Simulation summary

Fe3B in I-42m, +1.5% biaxial strain in the (001) plane by r²SCAN → density of states within about 0.4 eV of the Fermi level 0.558 states/eV per atom, spin polarisation near the Fermi level -31.28 %, largest spin moment on one atom 2.481 μB
Cs₃Cl₂Br in P6̄m2, no. 187, +1.6% uniaxial deformation along [0001], cell otherwise fixed by LDA → mean electron effective mass 0.51 m_e
Mn₃Pt in Pm3̄n, no. 223 by LDA (remark: not the ground state) → density of states within about 0.2 eV of the Fermi level 1.585 states/eV per atom, spin polarisation near the Fermi level 11.11 %, largest spin moment on one atom 0.197 μB; vs experimental value: Mn3Pt (phase not stated): ordered moment = 3 μB (for Mn, triangular structure, neutron diffraction)
ordered AlP₀.₆₂₅As₀.₃₇₅ in Amm2, no. 38 by r²SCAN (remark: doubtful) → mean electron effective mass 0.32 m_e
SnCd₃Se₄ in Cmmm, no. 65 by PET-OMat-S (machine-learned potential) → energy relative to the I4/mmm order 1.442 meV/atom
NaSbS₂ in C2/m, no. 12 by HSE06@PBE → theoretical band gap 0.77 eV; vs experimental value: NaSbS2 (C2/c): optical gap = 1.73 eV (at room temperature, by diffuse reflectance, on a powder)
SrRhO6Br in P312 by HSE (remark: doubtful: two programs disagree under PBEsol) → mean distance to the nearest neighbour 1.903 Å, mean distance from the Br site to its 6 nearest neighbours 1.805 Å
HSbTe₂ in C2/m, no. 12 by ωB97X → onset of strong absorption (10 per μm) 5.776 eV, reflectance at 589 nm 20.06 %, refractive index at 589 nm 2.622, extinction coefficient at 589 nm 0.000, refractive index at 193 nm 4.897, extinction coefficient at 193 nm 1.290
RuPtAl₂ in P4/mmm, no. 123 by LAK → reflectance at 589 nm 46.23 %, refractive index at 589 nm 3.234, extinction coefficient at 589 nm 2.477, refractive index at 193 nm 2.263, extinction coefficient at 193 nm 1.499
In2S3 in R-3c, +1% uniaxial strain along [11-20] by SCAN0 → theoretical band gap 2.40 eV; vs experimental value: unstrained In2S3 (β, I41/amd): band gap = 2.0 eV
Hf₅Fe₄Cu in P4/mmm, no. 123 by GGA-PBEsol → volume 15.2 Å³/atom
GeTiO₃ in P4mm, no. 99, under 12 GPa pressure by HSE → theoretical smallest direct gap 3.618 eV, hole mass (harmonic mean over directions) 0.521 m_e
Ga2AlN2Sb in P63mc by HSEsol → theoretical band gap 0.00 eV
PdAu₂Sn₄ in R3̄m, no. 166 by SevenNet-l3i5 (machine-learned potential) (remark: without LO-TO splitting) → highest zone-center phonon frequency 134 cm-1
Zr₄GaB in P4/mcc, no. 124 by AM05 → density of states within about 0.4 eV of the Fermi level 1.100 states/eV per atom
SrCu₃Al₂ in P6/mmm, no. 191 by r²SCAN → bulk modulus 82 GPa